## Sr2SnO4 in Cmce, Mn substituting for Sn, 1 in 4
hybrid DFT (HSE06) results
theoretical largest spacing between adjacent energy levels near the Fermi level: 3.723 eV
theoretical energy gap between occupied and unoccupied states: 3.723 eV
M_tot per cell: 3 Bohr magnetons
largest local spin magnetic moment μ_spin: 2.774 Bohr magnetons
lab value: undoped Sr2SnO4 (Cmce): optical gap = 4.6 eV (roughly, at an unstated temperature, by optical absorption)

## Ba6SSe5 in C2/m, P substituting for Se (site 2 of 3), 1 in 15
hybrid DFT (HSE06) results
remark: doubtful
theoretical largest spacing between adjacent energy levels near the Fermi level: 1.175 eV

## K2TeI4 in I4/mmm, Br_I, substitution level 1/16
SCAN results
theoretical largest spacing between adjacent energy levels near the Fermi level: 1.621 eV
theoretical energy gap between occupied and unoccupied states: 1.621 eV

## ordered Cd0.75Zn0.25Te in Pm, Va_Cd⁰ (site 1 of 3), 32 atoms per supercell
hybrid DFT (HSE06) results
remark: doubtful: the moment doesn't fit the electron count, so bands are partly filled on this k-mesh
theoretical largest spacing between adjacent energy levels near the Fermi level: 1.395 eV
theoretical energy gap between occupied and unoccupied states: 0.000 eV
M_tot per cell: 1.25 Bohr magnetons
largest local spin magnetic moment μ_spin: 0.199 Bohr magnetons

## BaBi2F12 in P-1
DFT (LDA) results
theoretical largest spacing between adjacent energy levels near the Fermi level: 5.337 eV
theoretical energy gap between occupied and unoccupied states: 1.785 eV

## beta-GaSe, C_Se, substitution level 1/16
r²SCAN+D3(BJ) results
theoretical largest spacing between adjacent energy levels near the Fermi level: 1.064 eV
theoretical energy gap between occupied and unoccupied states: 0.468 eV
lab value: undoped GaSe (P63/mmc): band gap = 1.98 eV (295 K, optical absorption)

## HCrO2 in Pc, Ni_Cr, substitution level 1/12
DFT-PBEsol results
remark: doubtful: the moment doesn't fit the electron count, so bands are partly filled on this k-mesh
theoretical largest spacing between adjacent energy levels near the Fermi level: 1.002 eV
theoretical energy gap between occupied and unoccupied states: 0.000 eV
lab value: HCrO2 (phase not stated): optical gap = 3.0 eV (n-type inner layer of passive film on Cr, pH 8.5 buffer, photocurrent spectroscopy)

## Ga3Al5P2As6 in R3m, neutral H interstitial, 48-atom cell
r²SCAN+D3(BJ)-ATM results
theoretical largest spacing between adjacent energy levels near the Fermi level: 1.126 eV
theoretical energy gap between occupied and unoccupied states: 0.000 eV

## cubic ZrV2O7 in Pa-3, Ga_Zr, substitution level 1/4
hybrid DFT (HSE06) results
theoretical largest spacing between adjacent energy levels near the Fermi level: 3.659 eV
theoretical energy gap between occupied and unoccupied states: 0.000 eV
M_tot per cell: 1 Bohr magnetons
largest local spin magnetic moment μ_spin: 0.117 Bohr magnetons
lab value: undoped ZrV2O7 (Pa-3): optical gap = 2.05 eV (ceramic, 298 K, UV-vis absorption)

## NaLi2Sb in Fm-3m, Va_Sb⁰, 32 atoms per supercell
optB86b-vdW results
remark: doubtful: the moment doesn't fit the electron count, so bands are partly filled on this k-mesh
theoretical largest spacing between adjacent energy levels near the Fermi level: 0.245 eV
theoretical energy gap between occupied and unoccupied states: 0.000 eV

## ordered Ba0.25Sr0.75O in Pm-3m, S_O (next to 6 Sr), substitution level 1/16
DFT (r2SCAN) results
theoretical largest spacing between adjacent energy levels near the Fermi level: 2.901 eV
theoretical energy gap between occupied and unoccupied states: 2.901 eV

## Rb2AcLaS4 in P2/m, P_S (next to 2 Ac, 1 La and 3 Rb), substitution level 1/16
r²SCAN+D3(BJ) results
theoretical largest spacing between adjacent energy levels near the Fermi level: 1.652 eV
theoretical energy gap between occupied and unoccupied states: 0.646 eV